First-principles data

GLLB-SC run on ordered Hf0.25Zr0.75O2 (Cmmm) finished: reciprocal of the direction-averaged inverse hole effective mass = 3.491 m₀
revPBE run on kyanite (Al2SiO5) (P-1) finished: calculated minimum direct band gap = 5.832 eV [lab value: band gap 9.4 eV (kyanite, 300 K, normal-incidence specular reflectance)]
PBE+U run on Sr2Ca2V3O10 (I4/mmm) finished: net magnetic moment μ = 0.2 Bohr magnetons per atom
CHGNet 0.3.0 (machine-learned potential) run on L12 LaPd3 (Pm-3m) finished: longitudinal sound speed in the polycrystalline material = 3.543 km s⁻¹, speed of sound (shear waves, polycrystal) = 1.289 km s⁻¹, Debye temperature from elastic constants = 163.5 K
SevenNet-0 (machine-learned potential) run on RhPtO4 (Cmmm) finished: average volume per atom = 11 Å3/atom
PBEsol run on 6R-CaSi2, relaxed from R-3m polymorph 2 finished: average volume per atom = 21 Å3/atom [lab value: CaSi2 (P-3m1): volume 22.25 Å³/atom (diffraction)]
PBEsol run on NiCo (P4/mmm) finished: net magnetic moment μ = 1.1 Bohr magnetons per atom [lab value: NiCo (Fm-3m): saturation moment per atom 1.2 μB (extrapolated to 0 K and infinite field, magnetic induction)]
HSE06@PBE run on ordered Ge0.25Si0.75 (Cm), under uniaxial strain of -0.75% in the [100] direction finished: calculated minimum direct band gap = 1.216 eV
PET-OMat-S+D3(BJ) (machine-learned potential) run on 2H-SnS2, -1.2% (0001) biaxial strain finished: average volume per atom = 22 Å3/atom
r2SCAN+D3(BJ) run on TaWAs2Cl2 (P-6m2), at 8 GPa finished: D(E) averaged from about 0.2 eV below to about 0.2 eV above EF = 0.448 states/eV per atom
rSCAN run on InTaPCl, atomically thin sheet, +3% in-plane biaxial strain finished: elastic strain energy = 19.00 meV atom⁻¹, mean normal membrane stress (tension positive) = 4.039 N/m
LDA run on zinc-blende InP (F-43m), +1% biaxial strain in the (001) plane finished: lowest Γ-point phonon frequency excluding acoustic modes (imaginary reported as negative) = 301.8 1/cm
PBEsol run on InSc2YN4 (I4/mmm) finished: a-axis lattice constant = 4.637 Å, cell length c = 9.201 Å, crystal density = 5.869 g cm⁻³, average nearest-neighbor distance = 2.300 Å
PET-OMAD-S (machine-learned potential) run on PbMgSSe (R3m), -0.8% (11-20) biaxial strain finished: average volume per atom = 23 Å3/atom
PET-OMat-S+D3(BJ) (machine-learned potential) run on Cs2PbZnBr6 (I4/m) finished: C44 = 5.79 GPa
PBE0@PBE run on ordered Hf0.5Zr0.5O2 (P21/c) finished: calculated minimum direct band gap = 6.460 eV
PET-OMat-S (machine-learned potential) run on ordered PtGa1.75Al0.25 (Amm2) finished: lowest Γ-point phonon frequency excluding acoustic modes (imaginary reported as negative) = 50.10 1/cm
LDA run on MnMoGe2 (P21), +2% biaxial strain in the (001) plane finished: calculated Eg = 0.0 eV
PBE run on HfAl2PbO6 (P4/mmm) (remark: doubtful) finished: reciprocal of the direction-averaged inverse hole effective mass = 2.432 m₀
PET-MAD-S 1.6 (machine-learned potential) run on Hf3P2S3 (P-62m) finished: enthalpy of formation = -1.3 eV/atom
LDA run on In6WO12 (R-3), +1.5% biaxial strain in the (0001) plane finished: calculated minimum direct band gap = 2.039 eV
r²SCAN run on PtNiGeSi (P21/m), +1.5% uniaxial strain along [010] finished: maximum first-shell Pt–neighbour separation r_max = 2.921 Å, average transverse strain = -0.514 %
mBJ+SOC run on cubic Pb2MgTeO6 finished: reciprocal of the direction-averaged inverse hole effective mass = 0.807 m₀
PBE+U run on FeCsGe3O8 (C2) finished: enthalpy of formation = -2.1 eV/atom